Computed values

[AM05] AuClCs₂ in Cmcm: computed band gap Eg = 0.7 eV
[GGA-PBEsol] MoN₃Sc in Cmcm: hole effective mass (harmonic mean over directions) = 0.527 m_e, modulus of rigidity (Hill average) = 67.97 GPa, VRH-averaged elastic modulus E = 179.7 GPa, VRH Poisson's ratio = 0.322, longitudinal sound velocity vl (polycrystalline) = 7.104 km/s
[MACE-MPA-0 (machine-learned potential)] HLiO₃Y₂ in Immm: E_form = -2.7 eV/atom
[HSE06 hybrid DFT] Co₂NbNi₂Rh in Imm2 (remark: doubtful: the run may have ended in a false, metastable or unconverged electronic or spin state): magnetic moment per atom = 0.9 μB/atom
[MACE-MPA-0 (machine-learned potential)] In₅MgO₈ in F4̄3m: V/N = 14 Å³ per atom
[AM05] SrGa₂O₄ (strontium gallate) in P2₁/m: V/N = 12 Å³ per atom; vs experimental value: SrGa2O4 (P21/c): volume = 14.42 Å³/atom (diffraction)
[PET-OMat-S (machine-learned potential)] Al₃Sc₂Zn in R3̄m, (0001) biaxial strain, ε = +1.5%: lowest q = 0 optical phonon frequency ν_opt (minus sign if imaginary) = 104.4 1/cm
[GGA-PBEsol] F₆LiRu in P312, (112̄0) biaxial strain, ε = +2%: V/N = 12 Å³ per atom